Q: What does DFT (LDA) give for MnSbSe2I (C2/m)?
A: The largest spin moment on one atom is 4.696 μB.

Q: What does DFT-PBE give for hafnium incorporated on the tantalum sublattice (Hf(Ta)) in lutetium tantalate (P2/c) (sublattice concentration 1/4)?
A: The largest spin moment on one atom is 0.151 μB.

Task: estimate the HSEsol result for cobalt disulfide (Pa-3).
Answer: largest spin moment on one atom 1.103 μB
Experimentally, it has an ordered moment of 0.9 μB (pyrite, for Co, 2 K).

Q: What does DFT-r2SCAN give for a sheet of Cr3AlO4Cl4?
A: The largest spin moment on one atom is 2.902 μB.

Task: estimate the DFT-PBE result for a neutral Cr interstitial in CrF3 (R-3c) (32-atom cell) (remark: doubtful).
Answer: largest spin moment on one atom 3.041 μB

Task: estimate the DFT-PBEsol result for cerium sesquioxide (P-3m1).
Answer: largest spin moment on one atom 0.888 μB

Q: What does DFT-PBE give for a neutral nickel vacancy (V(Ni)) in nickel(II) oxide (R-3m) (periodic cell with 28 atoms)?
A: The largest spin moment on one atom is 1.359 μB.

Q: What does revTPSS give for spinel CdCr2Se4 (Fd-3m)?
A: The largest spin moment on one atom is 3.048 μB.

Task: estimate the DFT-r2SCAN result for aluminum incorporated on the tin sublattice (Al(Sn)) in SnSi3C4 (P-43m) (sublattice concentration 1/8).
Answer: largest spin moment on one atom 0.042 μB

Task: estimate the PBE0 result for the (100) surface plane of MgCoO2 (Pmn21) (4.9 Å thick film) (remark: not the ground state).
Answer: largest spin moment on one atom 2.478 μB

Q: What does DFT-PBEsol give for the (110) surface of CrTaO4 (I41md) (7.0 Å film)?
A: The largest spin moment on one atom is 2.271 μB.

Task: estimate the LDA (VWN) result for MnZnBr4 (P2/m).
Answer: largest spin moment on one atom 4.405 μB

Task: estimate the DFT-HSE06 result for hübnerite (manganese(II) tungstate).
Answer: largest spin moment on one atom 4.511 μB
Experiment gives it an ordered moment of 4.42 μB (for Mn).

Q: What does HSE03 give for O'3-sodium nickelate (C2/m)?
A: The largest spin moment on one atom is 0.874 μB.
As measured, it has an ordered moment of 1 μB (monoclinic Jahn-Teller distorted layered structure, powder, for Ni, neutron diffraction).

Q: What does DFT-PBEsol give for the (010) surface plane of vanadium dioxide (Pnma) (3.8 Å thick film)?
A: The largest spin moment on one atom is 0.972 μB.

Task: estimate the DFT-PBEsol result for the (110) surface plane of MoCoSi (F-43m) (7.8 Å thick film).
Answer: largest spin moment on one atom 0.000 μB

Task: estimate the DFT-PBE result for CrN (I4/mmm).
Answer: largest spin moment on one atom 2.045 μB
When CrN (orthorhombic, Pnma) is measured, the ordered moment is 2.4 μB (for Cr).

Q: What does DFT (LDA) give for the (101) surface plane of TiBrCl (P4/nmm) (10.8 Å thick film)?
A: The largest spin moment on one atom is 1.441 μB.

Task: estimate the DFT-PBEsol result for neutral antisite sulfur on the lead sublattice (S(Pb)) in galena (lead(II) sulfide) (periodic cell with 32 atoms).
Answer: largest spin moment on one atom 0.390 μB

Q: What does rSCAN give for Ti2FeCoO6 (R3)?
A: The largest spin moment on one atom is 3.817 μB.

Q: What does DFT-PBEsol give for indium incorporated on the germanium sublattice (In(Ge)) (site 2 of 2) in Ge5HfN8 (I-4) (sublattice concentration 1/10)?
A: The largest spin moment on one atom is 0.077 μB.

Task: estimate the DFT-PBE result for a neutral nickel vacancy (V(Ni)) (next to 4 Ni) in τ-Ni23B6 (periodic cell with 29 atoms).
Answer: largest spin moment on one atom 0.458 μB

Task: estimate the revPBE result for the neutral fluorine self-interstitial (F(i)) in aluminium fluoride (Pm-3m) (periodic cell with 32 atoms).
Answer: largest spin moment on one atom 0.797 μB

Q: What does DFT-PBEsol give for a (001) film of GdSb (about 9 Å thick)?
A: The largest spin moment on one atom is 7.124 μB.